Simulation summary

Within PBEsol, Li3Al2Sb2 (C2/m, #12) (remark: doubtful) is found to have a c of 5.460 Å. K2TiMoO6 (P4/mmm, #123) (at 20 GPa) was studied in PBEsol, where its N(E) within ~0.2 eV of EF equals 0.086 states/eV per atom. SiGeN2F2 (Cmmm, #65) (at 6 GPa) was studied in GW (G₀W₀@PBE), where its calculated minimum vertical band gap equals 3.157 eV. K6TaNbSe16 (C2, #5) (-1% biaxial strain in the (001) plane) was studied in SevenNet-0 (machine-learned potential), where its average volume per atom equals 32 A^3/atom. 1T-HfSe2 was studied in WC, where its calculated minimum vertical band gap equals 1.302 eV. As measured, HfSe2 (P-3m1) has a smallest direct gap of 2.02 eV (1T, reflectivity). Within PW91, NaBiS2 (R-3m, #166) (-1.6% biaxial strain in the (0001) plane) is found to have an electron band mass of 0.25 m_e. CrMoN2 (P-3m1, #164) (-1.2% biaxial strain in the (0001) plane) was studied in PET-OMat-S (machine-learned potential), where its average volume per atom equals 9 A^3/atom. Within SevenNet-0 (machine-learned potential), KRhIn (F-43m, #216) is found to have an average volume per atom of 27 A^3/atom. LiMg2Pt (Fm-3m, #225) was studied in LDA, where its average volume per atom equals 16 A^3/atom. Fe2Ni2N (P4/mmm, #123) (-2.4% biaxial strain in the (001) plane) was studied in PBE, where its average volume per atom equals 10 A^3/atom. Within r2SCAN+rVV10, SnGe3O8 (C2/m, #12) (-1% uniaxial strain along [001]) is found to have a calculated energy band gap of 2.3 eV. Hf2Zr2TiN5 (Immm, #71) (-1% biaxial strain in the (010) plane) was studied in r2SCAN, where its average volume per atom equals 11 A^3/atom. Within LDA, Cs2NaYCl6 (Fm-3m) (at 1 GPa) (remark: doubtful) is found to have a harmonic average of the effective mass of holes over crystal directions of 1.433 m_e. MoReS4 (P-6m2, #187) was studied in PW91, where its N(E) within ~0.2 eV of EF equals 0.619 states/eV per atom. Within PBE+D3(BJ), WMoS2Se2 (P-6m2) is found to have an electron band mass of 0.50 m_e. Within PBEsol, wurtzite ZnSe (-0.75% biaxial strain in the (0001) plane) is found to have a lattice strain Δd/d0 of the (0001) planes of 0.466 %.